Simulation summary

When tetragonal W-Ir-In compound WIr2In (#123) is calculated with r2SCAN, the volume is 16 Å³/atom. We ran r2SCAN on tetragonal Sr2AlO3H (#107) (remark: without LO-TO splitting) and found that its top optical phonon is 950 cm-1. We ran PBEsol on tetragonal Cu4S3O (#121) and found that its density of states within about 0.2 eV of the Fermi level is 0.412 states/eV per atom. We ran r2SCAN+D4 on tetragonal BaSrSbF (#129) and found that its mean electron mass is 1.10 m_e. We ran PET-OMat-S (machine-learned potential) on tetragonal Ta2RhNiCu2Al2 (#115) and found that its shear modulus (Hill average) is 49.67 GPa, its Young's modulus (Hill average) is 136.3 GPa, its elastic constant C11 is 261.3 GPa, its elastic constant C12 is 105.6 GPa, its elastic constant C13 is 163.6 GPa and its elastic constant C33 is 212.3 GPa. When tetragonal V-Cu-Zn compound VCuZn6 (#123) is calculated with r2SCAN+rVV10, the volume is 13 Å³/atom. When tetragonal Cs4KCuO2Se (#123) is calculated with MACE-MPA-0+D3(BJ) (machine-learned potential), the volume is 34 Å³/atom. When B2AsP (P-4m2) (1 + 1 superlattice) is calculated with r2SCAN, the static permittivity is 9. When rhombohedral Pt-Sn-Pb compound Pt6SnPb5 (#155) (-2.25% biaxial strain in the (0001) plane) is calculated with HSE06, the volume is 21 Å³/atom. As measured, unstrained Ag3PS4 (Pmn21) has a band gap of 2.43 eV (powder, diffuse reflectance). When orthorhombic Ag3PS4 (#31) (-1% biaxial strain in the (100) plane) is calculated with evGW0@r2SCAN, the calculated smallest direct gap is 2.310 eV. We ran HSE06 on La3CuN (P4/mmm) (remark: doubtful) and found that its density of states within about 0.2 eV of the Fermi level is 0.679 states/eV per atom. We ran PBEsol on tetragonal indium gallium aluminum nitride InGa3Al2N6 (#115) and found that its bulk modulus is 182 GPa. We ran PET-OMAD-S+D3(BJ) (machine-learned potential) on rhombohedral rubidium lutetium telluride RbLuTe2 (#166) and found that its volume is 33 Å³/atom. We ran HSE06 on tetragonal silver zinc gallium selenide AgZn2GaSe4 (#121) (+2.4% uniaxial strain along [110]) and found that its calculated band gap is 1.7 eV. We ran HSE06 on SrYPt2Ga2 (P-3m1) and found that its calculated band gap is 0.0 eV. We ran PBEsol on tetragonal beryllium copper gallium selenide Be2CuGaSe4 (#121) and found that its hole mass (harmonic mean over directions) is 0.340 m_e, its shear modulus (Hill average) is 40.09 GPa, its Young's modulus (Hill average) is 102.2 GPa, its elastic constant C11 is 111.1 GPa and its elastic constant C12 is 56.49 GPa. When cubic magnesium zinc oxide Mg3ZnO4 (#215) (at 8 GPa) is calculated with PET-OMAD-S (machine-learned potential), the mean lattice thermal conductivity at 300 K is 36.91 W/(m K) and the mean lattice thermal conductivity at 300 K with a single isotope of each element is 39.78 W/(m K). When BaCO3 (witherite, Pnma) is measured, the refractive index is 1.6 (powder, pigment, direction-averaged). When orthorhombic BaCO3 (#44) is calculated with HSE06+BSE, the binding energy of the lowest direct exciton is 2.212 eV and the refractive index at 589 nm with excitons is 1.743. We ran HSE06 on trigonal WZrS2Se2 (#156) (-0.8% biaxial strain in the (0001) plane) and found that its density of states within about 0.2 eV of the Fermi level is 0.181 states/eV per atom. When rhombohedral Ba-Mg-Au compound BaMgAu2 (#166) is calculated with AM05, the bulk modulus is 50 GPa. We ran r2SCAN on Au4MnCu (P2/m) and found that its net moment is 0.7 μB/atom. When rhombohedral Co-Ag-Cu compound CoAgCu3 (#160) is calculated with EAM (force field), the bulk modulus is 127 GPa. We ran PBEsol on Pb2SiGe2C (P3m1) and found that its energy of formation is 0.7 eV/atom. When Ca2Cd3Se4Te (Cm) (+0.75% uniaxial strain along [100]) is calculated with HSE06 (remark: without LO-TO splitting), the top optical phonon is 200 cm-1.